DFT results

crystal  symmetry  case  experiment  method  remark  result
monoclinic YCuSe2  #14  -  -  BLYP  -  hole mass (harmonic mean over directions) 0.321 m_e
hexagonal Sc2GaAlO6  #187  (0001)-plane biaxial strain: -3%, cell clamped out of plane  -  DFT (LDA)  -  hole mass (harmonic mean over directions) 1.138 m_e; energy relative to the unstrained cell 33.11 meV/atom; mean in-plane stress, positive in tension -17.73 GPa
tetragonal AgKBr2  #123  -  -  DFT-PBE  -  electron effective mass 0.26 m_e
monoclinic GeTi5C5Sn  #8  -  -  DFT (LDA)  -  volume 11.3 Å³/atom
monoclinic ZrI4  #13  at 6 GPa  -  HSE06@PBE  -  theoretical smallest direct gap 2.041 eV
rhombohedral CaPd2ZrSn2  #160  -  -  DFT-PBE  -  volume 23.6 Å³/atom
rhombohedral HfZrNi2Sn2  #160  -  -  DFT-PBE  -  volume 19.3 Å³/atom
orthorhombic NiGe2  #64  (001) biaxial strain, ε = +1%  -  DFT-r2SCAN  doubtful  energy relative to the unstrained cell 1.941 meV/atom
rock-salt InN  -  -  InN (phase not stated): band gap 0.7 eV (298 K, low doping, approximate)  DFT (LDA)  -  theoretical band gap 0.27 eV
tetragonal VAl2  #139  -  -  DFT-r2SCAN  not the ground state  magnetic moment 0.32 μB/atom
layered LiCoO2  #166  +1.5% strain along the [0001] axis, no transverse cell relaxation  unstrained LiCoO2 (rhombohedral layered, R-3m): highest zone-centre phonon 595 cm⁻¹ (Raman spectroscopy)  vdW-DF-cx  without LO-TO splitting  highest zone-center phonon 574 cm-1
tetragonal Mg2Mn2N  #123  -  -  PET-OMat-S (machine-learned potential)  not the ground state  lowest optical phonon at the zone centre (negative if imaginary) 100.3 cm⁻¹
tetragonal NiAgIn4  #97  -  -  DFT-PBE  -  bulk modulus 66 GPa
rhombohedral Zn2InGa3O8  #166  -  -  PBE0@PBE  -  theoretical band gap 4.40 eV
orthorhombic Zr2CN  #58  -  -  SCAN  -  density of states within about 0.4 eV of the Fermi level 0.306 states/eV per atom
trigonal Mg4GeSiO8  #156  -  -  DFT-PBE  -  hole mass (harmonic mean over directions) 3.463 m_e